When scandium bromide (space group R-3c) (temperature: 300) is calculated with r2SCAN+rVV10, the c-axis phonon thermal conductivity κph at room temperature (Boltzmann transport equation, r²SCAN meta-GGA) is 3.06 W m⁻¹ K⁻¹. We ran r2SCAN meta-GGA on ZnGaON (space group R3m) (temperature: 300, grain: 20) and found that its c-axis phonon thermal conductivity κph at room temperature (Boltzmann transport equation, r²SCAN meta-GGA) is 55.67 W m⁻¹ K⁻¹. We ran r2SCAN+rVV10 on CuAsTe (space group C2/c) (temperature: 300) and found that its c-axis phonon thermal conductivity κph at room temperature (Boltzmann transport equation, r²SCAN meta-GGA) is 1.15 W m⁻¹ K⁻¹. When ZnCd2HgSe4 (space group I-4) (temperature: 300) is calculated with r2SCAN+rVV10, the c-axis phonon thermal conductivity κph at room temperature (Boltzmann transport equation, r²SCAN meta-GGA) is 1.09 W m⁻¹ K⁻¹. When mercury sulfide (space group C2/c) (temperature: 300) is calculated with r2SCAN+rVV10, the c-axis phonon thermal conductivity κph at room temperature (Boltzmann transport equation, r²SCAN meta-GGA) is 2.71 W m⁻¹ K⁻¹. When PtAg2O3 (space group Cm) (temperature: 300) is calculated with r2SCAN meta-GGA, the c-axis phonon thermal conductivity κph at room temperature (Boltzmann transport equation, r²SCAN meta-GGA) is 3.47 W m⁻¹ K⁻¹. When Ta2BaSe4 (space group Pbcm) (temperature: 300) is calculated with r2SCAN meta-GGA, the c-axis phonon thermal conductivity κph at room temperature (Boltzmann transport equation, r²SCAN meta-GGA) is 4.29 W m⁻¹ K⁻¹. Measurements on Bi2Mg2Ca (P-3m1) find a thermal conductivity of 2.91 W/(m K) (polycrystal, 295 K, less the electrons' part, measured total less Wiedemann-Franz electronic part). When Bi2Mg2Ca (space group P-3m1) (temperature: 300, grain: 50) is calculated with r2SCAN meta-GGA, the c-axis phonon thermal conductivity κph at room temperature (Boltzmann transport equation, r²SCAN meta-GGA) is 4.86 W m⁻¹ K⁻¹ and the proportion of κ_lat remaining with grain-boundary scattering in 50 nm grains at room temperature (r²SCAN meta-GGA) is 46 %. When BeGeN2 (space group P-4m2) (temperature: 300) is calculated with r2SCAN meta-GGA, the c-axis phonon thermal conductivity κph at room temperature (Boltzmann transport equation, r²SCAN meta-GGA) is 67.24 W m⁻¹ K⁻¹. We ran r2SCAN meta-GGA on scandium aluminate (space group R3m) (temperature: 300, grain: 1) and found that its c-axis phonon thermal conductivity κph at room temperature (Boltzmann transport equation, r²SCAN meta-GGA) is 18.55 W m⁻¹ K⁻¹. We ran r2SCAN+rVV10 on PbRb2Ge (space group C2) (temperature: 300) and found that its c-axis phonon thermal conductivity κph at room temperature (Boltzmann transport equation, r²SCAN meta-GGA) is 0.24 W m⁻¹ K⁻¹. We ran r2SCAN meta-GGA on TaCu2LiS4 (space group P-42m) (temperature: 300) and found that its c-axis phonon thermal conductivity κph at room temperature (Boltzmann transport equation, r²SCAN meta-GGA) is 1.97 W m⁻¹ K⁻¹. When chalcopyrite beryllium silicon nitride (temperature: 300, grain: 20) is calculated with r2SCAN meta-GGA, the c-axis phonon thermal conductivity κph at room temperature (Boltzmann transport equation, r²SCAN meta-GGA) is 205.09 W m⁻¹ K⁻¹. When Hf6RbCsO13 (space group Cm) (temperature: 300) is calculated with r2SCAN meta-GGA, the c-axis phonon thermal conductivity κph at room temperature (Boltzmann transport equation, r²SCAN meta-GGA) is 3.67 W m⁻¹ K⁻¹. We ran r2SCAN+D4 on GeSiAs (space group R-3m) (temperature: 300) and found that its c-axis phonon thermal conductivity κph at room temperature (Boltzmann transport equation, r²SCAN meta-GGA) is 3.37 W m⁻¹ K⁻¹. We ran r2SCAN+rVV10 on InZrS3 (space group P-3m1) (temperature: 300) and found that its c-axis phonon thermal conductivity κph at room temperature (Boltzmann transport equation, r²SCAN meta-GGA) is 0.87 W m⁻¹ K⁻¹. When Ga2ZnGeN4 (space group I-42m) (temperature: 300) is calculated with r2SCAN meta-GGA, the c-axis phonon thermal conductivity κph at room temperature (Boltzmann transport equation, r²SCAN meta-GGA) is 88.66 W m⁻¹ K⁻¹ and the κL(isotopically pure)/κL(natural) − 1 (r2SCAN, 300 K) is 10.9 %. When MoLiO2 (space group P-1) (temperature: 300) is calculated with r2SCAN meta-GGA, the c-axis phonon thermal conductivity κph at room temperature (Boltzmann transport equation, r²SCAN meta-GGA) is 4.84 W m⁻¹ K⁻¹. When Al3GaSb4 (space group P-43m) (temperature: 300) is calculated with r2SCAN+rVV10, the c-axis phonon thermal conductivity κph at room temperature (Boltzmann transport equation, r²SCAN meta-GGA) is 41.29 W m⁻¹ K⁻¹. When hafnium germanate (space group I4_1/amd) (temperature: 300) is calculated with r2SCAN meta-GGA, the c-axis phonon thermal conductivity κph at room temperature (Boltzmann transport equation, r²SCAN meta-GGA) is 14.35 W m⁻¹ K⁻¹ and the phonon thermal conductivity divided by linear expansion coefficient at room temperature from r2SCAN is 4.68 MW/m. When ZnCdAs4 (space group F222) (temperature: 300) is calculated with r2SCAN+rVV10, the c-axis phonon thermal conductivity κph at room temperature (Boltzmann transport equation, r²SCAN meta-GGA) is 4.79 W m⁻¹ K⁻¹. When ScIr(BO3)2 (space group R-3) (temperature: 300) is calculated with r2SCAN meta-GGA, the c-axis phonon thermal conductivity κph at room temperature (Boltzmann transport equation, r²SCAN meta-GGA) is 17.12 W m⁻¹ K⁻¹ and the phonon thermal conductivity divided by linear expansion coefficient at room temperature from r2SCAN is 5.81 MW/m. When HgCd2S3 (space group I-4m2) (temperature: 300) is calculated with r2SCAN+rVV10, the c-axis phonon thermal conductivity κph at room temperature (Boltzmann transport equation, r²SCAN meta-GGA) is 0.65 W m⁻¹ K⁻¹. We ran r2SCAN+rVV10 on HgCa2AsP (space group Cmc2_1) (temperature: 300) and found that its c-axis phonon thermal conductivity κph at room temperature (Boltzmann transport equation, r²SCAN meta-GGA) is 0.72 W m⁻¹ K⁻¹.